## HfPtS2Te2 in Pm
PBE+D3(BJ) results
average layer spacing d_avg: 6.014 Å

## macedonite (PbTiO₃), substitutional In impurity at the Pb site (In_Pb), dopant: In, 25%
LAK results
total magnetization of the cell: 1 μ_B
maximum local spin moment: 0.431 μ_B

## cubic Li in Im3̄m, (110) surface, 9.7-Å-thick slab
PBE+D3(BJ) results
work function φ: 3.53 eV
observed: Li (Im-3m): work function 2.9 eV

## L12 LaPd₃ in Pm3̄m, (111) surface, 9.6-Å-thick slab
PBEsol results
DOS within ~0.2 eV of EF: 0.307 states/eV per atom

## Cr₂Cl₃Br₃, atomically thin sheet
HSE06 results
theoretical E_gap: 3.36 eV

## monoclinic Au₂P₃ in C2/m, substitutional Cu impurity at the Au site (Cu_Au) (2-fold site), site fraction 1/12
PET-MAD-S 1.6+D3(BJ) (machine-learned potential) results
ΔE_sub: 0.25 eV

## monoclinic Ga₅P₄As in Cm
HSE06@PBE results
theoretical minimum direct energy gap: 2.427 eV
observed: GaP0.8As0.2 (alloy, F-43m): smallest direct gap 2.44 eV (polycrystal, 1e+17 carriers per cm³, 300 K, electroreflectance)

## orthorhombic BiSbSe₂I₂ in Pmc2₁, atomically thin sheet, 2-layer stack
r2SCAN+rVV10 results
ionisation energy: 6.27 eV

## monoclinic Cd₂Sn₃O₈ in C2/m, (100) surface, 10.6-Å-thick slab
PBEsol results
conduction band minimum below the vacuum level: 4.68 eV

## triclinic SiGe₃S₄Se₄ in P1
LDA results
mean nearest-neighbour (NN) distance of silicon for a coordination number of 4: 2.168 Å

## Al2GaB3N3P3 in P31m, (10-10) surface, 4.8 Å film
r²SCAN results
ionisation energy: 5.59 eV

## Sc3InN4 in Pm-3m
PET-OMAD-S (machine-learned potential) results
bulk modulus B: 198 GPa

## MgSnN2 in P3m1, (11-20) surface, 3.4 Å film
PBEsol results
surface formation energy: 1.26 J/m^2

## orthorhombic TiVO₄ in Cmmm, (100) surface, 6.5-Å-thick slab
PBE results
maximum local spin moment: 0.713 μ_B

## ZrTi4N5 in R-3m, B substituting for N (site 1 of 3), 1 in 20
PBEsol results
DOS within ~0.4 eV of EF: 0.373 states/eV per atom

## rutile SnO₂ in P4₂/mnm, (100) surface, 4.8-Å-thick slab
r²SCAN results
remark: doubtful: it includes the strain energy of another functional's geometry
surface formation energy: 1.51 J/m^2

## Th3Al2 in P4/mbm, Sr substituting for Th (14-fold site), 1 in 18
r²SCAN results
remark: doubtful: the cell's symmetry or starting geometry may have kept it from a lower structure
ΔE_sub: 0.80 eV

## tetragonal ZnGa₂S₄ in I4̄2m, (101) surface, 4.6-Å-thick slab
HSE06+D4 results
theoretical E_gap: 3.16 eV

## LaAlTe3 in I-4m2, (100) surface, 4.4 Å film
PET-MAD-S 1.6 (machine-learned potential) results
surface formation energy: 0.37 J/m^2

## BaCaZr2O6 in Imm2, (100) surface, 5.9 Å film
MACE-MPA-0 (machine-learned potential) results
remark: doubtful: the cells may differ in a second way, such as a distortion that only some of them made, so their differences needn't come from the stated change
surface formation energy: 0.83 J/m^2

## SmBCO (Ba₂SmCu₃O₇), substitutional Li impurity at the Cu site (Li_Cu) (5-fold site), dopant: Li, 16.7%
PBEsol results
a: 3.787 Å
unit cell dimension b: 3.866 Å
lattice constant c: 11.58 Å
doped-site bond distance d_avg, averaged over the 5 nearest neighbours: 2.038 Å
per-atom volume change ΔV/V0: -0.206 %

## orthorhombic Pb₄Te₃Se in Pmmm
SevenNet-0 (machine-learned potential) results
GH: 20.75 GPa
VRH Young's modulus: 52.84 GPa
Poisson's ratio (Voigt–Reuss–Hill average): 0.273
polycrystalline longitudinal sound velocity: 2.909 km s⁻¹
transverse sound velocity vt of the polycrystalline aggregate: 1.626 km s⁻¹
Debye temperature from elastic wave velocities: 166.1 K

## InAlN2 in I-42d, neutral Al-on-In antisite, 32-atom cell
LDA results
avg. 1NN radial relaxation around the defect (+ outward, − inward): -0.187 Å
maximum displacement of a host atom from its unrelaxed position: 0.190 Å

## AgInS2 in Fdd2, neutral In interstitial, under -1% of biaxial strain in the (110) plane, 32-atom cell, from the pure elements
r²SCAN results
remark: doubtful: it includes the strain energy of another functional's geometry
formation energy: 2.71 eV

## trigonal Cd₂ZnTe₃ in P3m1, (112̄0) surface, 6.8-Å-thick slab
AM05 results
theoretical E_gap: 1.71 eV

## TaNbC in P3m1, V substituting for Nb, 1 in 9
PBEsol results
DOS within ~0.4 eV of EF: 0.399 states/eV per atom

## ScTaRu2Si2 in Pmn21, neutral Ta-on-Ru antisite (site 1 of 2), 24-atom cell
PBE results
avg. 1NN radial relaxation around the defect (+ outward, − inward): 0.146 Å
maximum displacement of a host atom from its unrelaxed position: 0.295 Å

## tetragonal Ni₂B in I4/mcm, substitutional P impurity at the B site (P_B), site fraction 1/8
r²SCAN results
DOS within ~0.4 eV of EF: 0.599 states/eV per atom

## W2C in Pbcn, (010) surface, 9.1 Å film
PBEsol results
theoretical E_gap: 0.00 eV
observed: bulk W2C (orthorhombic, Pbcn): band gap 0 eV (metallic, no gap)

## monoclinic Hf₃SSe₅ in Cm, atomically thin sheet, 2-layer stack
PBE results
conduction band minimum below the vacuum level: 5.07 eV

## GeCr2SiSe6, sheet
LDA results
remark: doubtful
ionisation energy: 5.82 eV

## hexagonal MoTe₂, atomically thin sheet, 2-layer stack
HSE06@PBE results
ionisation energy: 4.92 eV
observed: MoTe2 (P63/mmc): ionisation energy 4.9 eV ((0001) face, photoemission)